lead tin hafnium oxide Pb2SnHf3O9 (P4/mmm) by PBE (remark: doubtful) -> energy of formation -2.52 eV/atom
CsKBrI (P4mm) by PBEsol (remark: doubtful) -> hole mass (harmonic mean over directions) 1.393 m_e
hafnium zirconium nitride Hf5ZrN6 (P-6m2) by r2SCAN -> lattice constant a 3.142 Å, lattice constant c 16.28 Å, density 12.74 g/cm³, mean distance to the nearest neighbour 2.260 Å, shortest distance from Hf to its first shell of neighbours 2.251 Å, longest distance from Hf to its first shell of neighbours 2.266 Å
tantalum nickel silicide Ta3NiSi4 (Pm) by r2SCAN -> energy of formation -0.34 eV/atom
Ti (P6/mmm) by r2SCAN -> longitudinal speed of sound in a polycrystal 6.698 km/s, transverse speed of sound in a polycrystal 3.833 km/s, elastic Debye temperature 493.1 K; vs expt.: Ti (P63/mmc): longitudinal speed of sound 6070 m/s (298 K), transverse speed of sound 3125 m/s, or 3.125 km/s (298 K); Ti (hcp, P63/mmc): Debye temperature 420 K (determined near 4 K)
Ba2BiTaO6 (R-3), +2% biaxial strain in the (0001) plane by PBEsol (remark: doubtful) -> shortest distance from Ba to its first shell of neighbours 2.763 Å
intermetallic NiCu2Zn (P4/mmm), at 4.5 GPa by PBEsol -> volume 11.2 Å³/atom; vs expt.: NiCu2Zn (P4/mmm) at ambient pressure: volume 12.01 Å³/atom (diffraction)
Nb2SiN (P4/mmm), +0.75% shear strain between [110] and [001] by r2SCAN -> mean distance to the nearest neighbour 2.390 Å, shortest distance from Si to its first shell of neighbours 2.390 Å, longest distance from Si to its first shell of neighbours 2.430 Å
tin platinum sulfide SnPtS4 (P2/m), -2.25% biaxial strain in the (001) plane by r2SCAN -> calculated smallest direct gap 1.137 eV
cobalt nickel silicide CoNiSi2 (Pmc21) by GFN1-xTB (tight binding) -> volume 13.0 Å³/atom
intermetallic Fe6PdPt (P4/mmm) by EAM (force field) -> elastic constant C44 82.72 GPa
gallium monosulfide, isolated sheet, +0.5% uniaxial strain in its plane, at right angles to a shortest lattice vector by PBE -> calculated band gap 2.30 eV